Calculations on a neutral I interstitial in Ca2PbI6 (P-31m) (27-atom cell, from the pure elements) with TM (remark: doubtful: it includes the strain energy of another functional's geometry) yield a formation energy of 1.37 eV.
With PBEsol, we obtain for a neutral Al vacancy (next to 4 As) in Al6PAs5 (C222) (48-atom cell) (remark: doubtful: the moment doesn't fit the electron count, so bands are partly filled on this k-mesh) a net magnetic moment of the simulation cell (spin only) of 0.750 μ_B and a maximum atom-resolved spin moment of 0.123 μ_B.
Calculations on a neutral In antisite on the Hf site (In_Hf) in HfRu2In (P4/mmm, #123) (32-atom cell, from the pure elements) with MS0 (remark: doubtful: it includes the strain energy of another functional's geometry) yield a formation energy of 1.91 eV.
Measurements on undoped TeO3 (R-3c) find an optical gap of 3.1 eV (at an unstated temperature, by diffuse reflectance). Calculations on substitutional Se on the O site (Se_O) in β-tellurium trioxide (1 in 24) with HSE06 yield a calculated widest gap in the density of states around EF of 1.174 eV and a calculated ε(lowest unoccupied) − ε(highest occupied) of 0.650 eV.